DFT results

- AlPt<sub>4</sub>Fe<sub>3</sub> (space group Pmmm, #47): DFT-r2SCAN density of states within about 0.2 eV of the Fermi level 0.501 states/eV per atom, spin polarisation near the Fermi level -57.22 %, largest spin moment on one atom 3.316 μB, orbital moment of the most magnetic element 0.065 μB
- CrCsSb<sub>2</sub>S<sub>7</sub> (space group C2, #5), parallel spin alignment: DFT-HSE06 (remark: doubtful: the step to a band edge, which was taken from another method's bands, may not hold here) calculated band gap 2.12 eV
- CdTl<sub>2</sub>MgF<sub>6</sub> (space group P4/mmm, #123), 3 GPa: DFT-PBEsol calculated band gap 3.27 eV
- Cr<sub>2</sub>CdGeO<sub>6</sub> (space group R3, #146): PBEsol+U (remark: doubtful) hole mass (harmonic mean over directions) 4.448 m_e
- tetragonal BTO, uniaxial strain ∥ [110]: -1.2%: GW (G0W0 from PBE) calculated smallest direct gap 3.701 eV; vs measured: unstrained BaTiO3 (tetragonal, P4mm): smallest direct gap 3.05 eV (single crystal, 298 K, from k^2 extrapolation, optical absorption edge)
- AlPd<sub>6</sub>Sb (space group Cmmm, #65): DFT-PBEsol (remark: doubtful: it relaxed to a cell whose proportions differ from the given one's by over 8%) density of states within about 0.4 eV of the Fermi level 0.456 states/eV per atom, energy relative to the P4/mmm order 6.787 meV/atom
- bixbyite indium(III) oxide: DFT-r2SCAN volume 13.2 Å³/atom; vs measured: volume 12.94 Å³/atom (diffraction)
- PtIrRuMo<sub>3</sub> (space group Amm2, #38), ε = +2.4% along [001], all other strain components zero: PET-OMat-S (machine-learned potential) energy relative to the unstrained cell 9.969 meV/atom, uniaxial stress, positive in tension 8.465 GPa
- LaF<sub>3</sub> (lanthanum trifluoride) (space group P6<sub>3</sub>/mmc, #194): MACE-MPA-0 (machine-learned potential) volume 14.0 Å³/atom; vs measured: volume 13.70 Å³/atom (diffraction)
- X2-Sc2SiO5 (space group C2/c), +1.5% biaxial strain in the (001) plane: DFT-HSE06 calculated band gap 6.26 eV
- InAg<sub>2</sub>Sc<sub>3</sub> (space group P4/mmm, #123): DFT-PBEsol density of states within about 0.2 eV of the Fermi level 0.887 states/eV per atom, shear modulus (Hill average) 35.39 GPa, Young's modulus (Hill average) 93.32 GPa, elastic constant C11 113.8 GPa, elastic constant C12 66.57 GPa, elastic constant C13 76.54 GPa
- Ir<sub>3</sub>CeB (space group Pm-3m, #221), -0.8% equibiaxial strain in (001): DFT-PBEsol volume 14.9 Å³/atom
- LaGeBi<sub>2</sub> (space group P4/mmm, #123): MS-PBEl energy of formation -0.51 eV/atom
- C6H16O14 (space group P-1), -1% biaxial strain in the (001) plane: HSE06+D3(BJ) calculated band gap 6.74 eV
- HgFeRh4Al2 (space group P4/mmm): DFT-r2SCAN bulk modulus 202 GPa
- Al<sub>5</sub>RhTi<sub>2</sub> (space group C2/m, #12): DFT-r2SCAN energy of formation -0.43 eV/atom
- PdZrSc<sub>2</sub> (space group P4/mmm, #123): PET-OMAD-S (machine-learned potential) volume 20.0 Å³/atom
- gamma-trititanium pentoxide (space group C2/c, #15), under +1.5% shear between [010] and [100]: DFT-r2SCAN energy relative to the unstrained cell 0.641 meV/atom, shear stress 1.250 GPa
- NaAlAs (space group C2/m), on the lattice of NaInAs: DFT-HSE06 calculated smallest direct gap 1.076 eV
- RuTlCsBr<sub>6</sub> (space group P4/nmm, #129): DFT-HSE06 largest spin moment on one atom 1.656 μB
- Ag<sub>2</sub>P<sub>2</sub>Se<sub>7</sub> (space group C2/m, #12): DFT-r2SCAN density of states within about 0.4 eV of the Fermi level 0.724 states/eV per atom
- Al<sub>3</sub>Ag<sub>4</sub>MgCa<sub>2</sub> (space group P-4m2, #115): DFT-r2SCAN density of states within about 0.2 eV of the Fermi level 0.440 states/eV per atom
- Zn7PbSe7Te (space group P3m1): DFT-HSE06 energy of formation -0.74 eV/atom
- AgKO<sub>2</sub> (space group C2/c, #15): DFT-PBEsol energy of formation -0.72 eV/atom